Computed values

| Formula | Symmetry | Case | Theory | Remark | ω_max(Γ) [1/cm] | experimental value |
|---|---|---|---|---|---|---|
| InBNSb | #156 | - | DFT-PBEsol | without LO-TO splitting | 852 | - |
| Au-Cd-Sn compound Au₃CdSn | #156 | - | SevenNet-0 (machine-learned potential) | without LO-TO splitting | 129 | - |
| Al₃As₂Sb | #156 | uniaxial strain ε = -1.5% along [0001] | PET-MAD-S 1.6 (machine-learned potential) | without LO-TO splitting | 375 | - |
| potassium tantalum oxide (KTaO₃) | #148 | - | DFT-PBE | without LO-TO splitting | 763 | KTaO3 (Pm-3m): highest zone-centre phonon 543 cm⁻¹ (powder, 300 K, infrared reflectivity) |
| ordered Mg₀.₅Cd₀.₅ | #227 | cell parameters taken from LiCd | PET-OMat-S (machine-learned potential) | without LO-TO splitting | 259 | - |
| ordered Si₀.₅Ge₀.₅ | #51 | (010) in-plane biaxial strain of +3% | DFT-r2SCAN | without LO-TO splitting | 445 | Si0.5Ge0.5 (diamond-type random alloy, Fd-3m): highest zone-centre phonon 490 cm⁻¹ (film, 300 K, Raman scattering) |
| NbReB | Fmmm | - | SevenNet-l3i5 (machine-learned potential) | without LO-TO splitting | 580 | - |
| ordered CdSe₀.₅Te₀.₅ | #31 | - | SevenNet-0 (machine-learned potential) | without LO-TO splitting | 161 | - |
| Li2AgSn | Fm-3m | - | DFT (LDA) | without LO-TO splitting | 366 | - |
| lead zinc selenide (Pb₆ZnSe₇) | #166 | - | GFN1-xTB (tight binding) | without LO-TO splitting | 190 | - |
| ZnGeN₂ | #156 | cell parameters taken from ZnSiN₂ | DFT (LDA) | without LO-TO splitting | 866 | unstrained ZnGeN2 (Pna21): highest zone-centre phonon 785.9 cm⁻¹ (single crystal, polarized micro-Raman) |
| CaAl2Si2-type Cd₂BaAs₂ | #164 | - | PET-OMAD-S (machine-learned potential) | without LO-TO splitting | 161 | - |
| galena (PbS) | Fm-3m | at 3 GPa | DFT-r2SCAN | without LO-TO splitting | 84 | PbS (Fm-3m) at ambient pressure: highest zone-centre phonon 65.04 cm⁻¹ (300 K, zone-centre TO phonon) |
| ordered NaMg₀.₅Cd₀.₅ | #194 | - | DFT (LDA) | without LO-TO splitting | 207 | - |
| scandium indium gallium nitride (ScIn₃Ga₂N₆) | #8 | - | PET-OMat-S (machine-learned potential) | without LO-TO splitting | 618 | - |
| Ni-Al compound Ni₃Al | #225 | under an applied pressure of 6 GPa | MACE-MPA-0 (machine-learned potential) | without LO-TO splitting | 323 | - |
| beryllium fluoride (BeF₂) | #72 | - | PET-OMAD-S+D3(BJ) (machine-learned potential) | without LO-TO splitting | 1066 | - |
| ordered Sn₀.₅Ge₀.₅O₂ | #65 | - | DFT (LDA) | without LO-TO splitting | 788 | - |
| BAlAsSb | #25 | - | PET-OMat-S (machine-learned potential) | without LO-TO splitting | 539 | - |
| aluminum antimonide (AlSb) | #63 | uniaxial strain ε = -3% along [010] | PET-OMat-S (machine-learned potential) | without LO-TO splitting | 235 | unstrained AlSb (F-43m): highest zone-centre phonon 319 cm⁻¹ (infrared reststrahlen reflectivity) |
| cubic Laves phase Al₂Y | - | - | DFT-PBE | without LO-TO splitting | 382 | - |
| chromium titanium zirconium nitride (CrTiZrN₃) | #156 | - | MACE-MPA-0 (machine-learned potential) | without LO-TO splitting | 483 | - |
| CsTlFBr | P4mm | - | PET-MAD-S 1.6 (machine-learned potential) | without LO-TO splitting | 222 | - |
| Th₂N₂Se | #139 | cell parameters taken from Th₂N₂Te | DFT-r2SCAN | without LO-TO splitting | 533 | - |